Simulation summary

Calculations on VTaMoRu in P4mm with SevenNet-l3i5 (machine-learned potential) yield a single-crystal elastic constant C44 of 60.87 GPa, a VRH Poisson's ratio of 0.397, a longitudinal sound velocity v_l (polycrystalline) of 5.400 km s⁻¹, a v_t (polycrystal) of 2.236 km s⁻¹ and a Debye temperature (elastic) of 302.5 K. Calculations on ScGa2N3 in Imm2, No. 44 with DFT-PBEsol yield an incompressibility of 170 GPa. Calculations on Hf2V4CN5 in P3m1, No. 156 with DFT-PBEsol yield an average DOS within approximately ±0.4 eV of the Fermi level of 0.626 states/eV per atom, a G_H of 161.6 GPa, an E_Hill of 411.4 GPa, a single-crystal elastic constant C11 of 498.4 GPa, a single-crystal elastic constant C12 of 200.8 GPa and a single-crystal elastic constant C13 of 203.3 GPa. With DFT-HSE06, we obtain for PbMgZn2Se2Te2 in Cm, No. 8 (on the lattice of PbZn2CdSe2Te2) (remark: doubtful: this method may have relaxed the cell to another structure than the given one) a calculated bandgap energy of 2.0 eV. Calculations on Ba2AuCu in R3m (-2.4% uniaxial strain along [1-100]) with DFT-PBEsol yield an average DOS within approximately ±0.2 eV of the Fermi level of 0.675 states/eV per atom, a mean magnitude of the group velocity on the Fermi surface of 3.487 10⁵ m/s, a strain energy E_s of 2.455 meV per atom and a σ (uniaxial, tension positive) of -0.874 GPa. Calculations on ScInSb2Te6 in Imm2, No. 44 with DFT-PBEsol yield a lowest optical phonon frequency at Γ (imaginary shown as negative) of 12.49 cm^-1. Measurements on unstrained PdP2O6 (Pmna) find a volume of 13.41 Å³/atom (diffraction). With DFT-PBEsol, we obtain for PdP2O6 in Pmna, No. 53 (-1.5% uniaxial strain along [100]) a cell volume per atom of 14 Å3/atom. With DFT-PBEsol, we obtain for ordered Mg0.5Cd0.5Ga2O4 in F-43m, No. 216 an ε(0) of 11. With v2-sregTM, we obtain for HgO in R3m, No. 160 (on the lattice of CdO) an average DOS within approximately ±0.2 eV of the Fermi level of 0.096 states/eV per atom. Calculations on Ge3TiO8 in Pmmm with DFT-PBEsol yield a cell volume per atom of 10 Å3/atom. Calculations on SrAuSi in P-6m2, No. 187 with HSEsol yield a single-crystal elastic constant C13 of 47.14 GPa, a single-crystal elastic constant C33 of 72.50 GPa, a single-crystal elastic constant C44 of 32.33 GPa, a VRH Poisson's ratio of 0.300, a longitudinal sound velocity v_l (polycrystalline) of 3.932 km s⁻¹ and a v_t (polycrystal) of 2.102 km s⁻¹. Calculations on SrCa2As2 in P-3m1, No. 164 with DFT (LDA) (remark: doubtful: it includes the strain energy of another functional's geometry) yield an enthalpy of formation of -1.2 eV atom⁻¹. Calculations on Ag3PdNi in P2/m, No. 10 (at 16 GPa) with DFT (LDA) yield an average DOS within approximately ±0.2 eV of the Fermi level of 0.514 states/eV per atom. Calculations on ordered Ga0.75Al0.25Sb in P-43m, No. 215 (at 8 GPa) with PBEsol+D3(BJ) yield a cell volume per atom of 25 Å3/atom. Calculations on ordered AlP0.4Sb0.6 in C2, No. 5 with DFT-r2SCAN yield a hole effective mass (harmonic mean over directions) of 0.337 mₑ and an ω_max(Γ) of the simulation cell of 406.1 cm^-1. With r2SCAN-L, we obtain for CoPtSi4 in P4/mmm, No. 123 (remark: doubtful) an average DOS within approximately ±0.4 eV of the Fermi level of 0.256 states/eV per atom. When unstrained Cu2ZnSiTe4 (stannite, I-42m) is measured, the band gap is 1.47 eV (300 K, direct). With DFT-HSE06, we obtain for stannite-type Cu2ZnSiTe4 (-1.2% biaxial strain in the (100) plane) a calculated bandgap energy of 1.1 eV. With DFT-HSE06, we obtain for Ca2SnGeSe4 in P2/m a calculated minimum vertical band gap of 1.496 eV. Calculations on AgIn4AlSe8 in P-42m, No. 111 with DFT-PBEsol yield an electron effective mass of 0.10 mₑ. With DFT-HSE06, we obtain for Zr3V3Au2 in R32, No. 155 a calculated bandgap energy of 0.0 eV. Calculations on Nb3Mo2 in I4/mmm with vdW-DF3-opt1 yield a cell volume per atom of 17 Å3/atom. Calculations on AuMgCu2 in P4/mmm (on the lattice of AuAgCu2) with DFT-PBEsol yield an average DOS within approximately ±0.2 eV of the Fermi level of 0.322 states/eV per atom, a mean magnitude of the group velocity on the Fermi surface of 9.263 10⁵ m/s, a ħω_p (directional average) of 8.033 eV, a Drude plasma frequency for light polarized in the basal plane of 8.188 eV, a c-axis Drude plasma frequency of 7.714 eV and a direction-averaged ρλ of 8.082 10⁻¹⁶ Ω m². With DFT-PBEsol, we obtain for AlGa2AsO7 in Cm, No. 8 an enthalpy of formation of -2.0 eV atom⁻¹. Calculations on SrCaMgSe3 in C2/c with DFT-PBEsol yield a hole effective mass (harmonic mean over directions) of 0.386 mₑ, a G_H of 31.62 GPa, an E_Hill of 78.82 GPa, an ω_max(Γ) of the simulation cell of 247.9 cm^-1, a VRH Poisson's ratio of 0.246 and a longitudinal sound velocity v_l (polycrystalline) of 4.685 km s⁻¹.